First-principles data

- AlCuCoW [#99], [100] axis strained uniaxially by +1%: r²SCAN density of states within about 0.2 eV of the Fermi level 0.500 states/eV per atom, mean Fermi velocity 4.011 10⁵ m/s, energy relative to the unstrained cell 0.829 meV/atom, uniaxial stress, positive in tension 2.114 GPa
- GeBiInTe₄ [#119]: r²SCAN (remark: doubtful) density of states within about 0.2 eV of the Fermi level 0.233 states/eV per atom
- ordered In₀.₂₅Al₀.₇₅N [#156], [0001] axis strained uniaxially by -3.6%: GW (G0W0@PBEsol) calculated smallest direct gap 2.918 eV
- NbBiC₂ [#160]: PBE+D3(BJ) volume 18.3 Å³ per atom
- Sc3Si6N11 [P4bm]: GFN1-xTB (tight binding) volume 12.1 Å³ per atom
- ordered Ge₀.₅Si₂.₅N₄ [#82], [110] axis strained uniaxially by +1.5%: HSE06@PBE calculated band gap 5.16 eV
- NiCoGe₂Si₂ [#166], shear strain of +3.38% between the [11̄00] and [0001] directions: PW91 calculated band gap 0.00 eV
- B₆P [#166]: GLLB-SC mean electron mass 0.37 electron masses
- rocksalt ErAs: PW91 density of states within about 0.2 eV of the Fermi level 5.235 states/eV per atom, mean Fermi velocity 0.592 10⁵ m/s, spin polarisation near the Fermi level -95.12 %, largest spin moment on one atom 2.678 μB
- NbYO₄ [#115]: MACE-MPA-0 (machine-learned potential) volume 11.8 Å³ per atom [experiment: NbYO4 (C2/c): volume 12.22 Å³/atom (diffraction)]
- thortveitite-type V₂Cd₂O₇: PBEsol energy of formation -1.99 eV per atom
- Ba2ZrPbO6 [Fm-3m], -1% biaxial strain in the (001) plane: HSE06@PBE calculated smallest direct gap 3.833 eV
- wurtzite AlP [P63mc]: GW (G0W0@PBE) calculated smallest direct gap 3.321 eV [experiment: AlP (zincblende, F-43m): smallest direct gap 3.63 eV (at zone centre, extrapolated to 0 K)]
- Nb₂ZrBa₃O₉ [#123]: r²SCAN energy of formation -3.32 eV per atom
- PdNi₃GeSi₃ [#6]: PET-OMat-S (machine-learned potential) (remark: without LO-TO splitting) top optical phonon 395 cm⁻¹
- AgCo [#187], uniaxial strain ∥ [11̄00]: -3.6%, transverse dimensions constant: SevenNet-0 (machine-learned potential) energy relative to the unstrained cell 14.90 meV/atom, uniaxial stress, positive in tension -9.701 GPa
- LuYO₃ [#156], -3% (0001) biaxial strain: PBE calculated band gap 4.14 eV
- rocksalt MgTe, starting from the P3221 structure: PBE+D3(BJ) volume 25.4 Å³ per atom [experiment: MgTe (P63mc): volume 32.42 Å³/atom (diffraction)]
- MoRh3 [Pm-3m], on the lattice of NbRh3: MACE-MPA-0 (machine-learned potential) longitudinal speed of sound in a polycrystal 6.134 km/s, transverse speed of sound in a polycrystal 3.571 km/s, elastic Debye temperature 478.7 K
- TiSiO4 [C2]: PBE energy of formation -2.91 eV per atom
- PbGeO3 [Cm], +2% uniaxial strain along [100], other dimensions held: PET-OMAD-S (machine-learned potential) energy relative to the unstrained cell 0.550 meV/atom, uniaxial stress, positive in tension 0.594 GPa
- ordered Ga₀.₇₅Al₀.₂₅N [#156], [0001] axis strained uniaxially by -1.6%: PBE0@PBE calculated smallest direct gap 4.417 eV [experiment: Ga0.75Al0.25N (alloy, P63mc): band gap 3.95 eV (film, 106 nm, 300 K, spectroscopic ellipsometry)]
- ordered ZrSi₀.₅Ge₀.₅O₄ [#47]: PBEsol density 5.221 g/cm³, mean distance to the nearest neighbour 1.924 Å, lattice constant a 3.024 Å, lattice constant b 6.512 Å, lattice constant c 6.640 Å, mean distance from the Zr site to its 6 nearest neighbours 2.045 Å
- AlScSb₂ [#156], P = 4 GPa: AM05 volume 30.0 Å³ per atom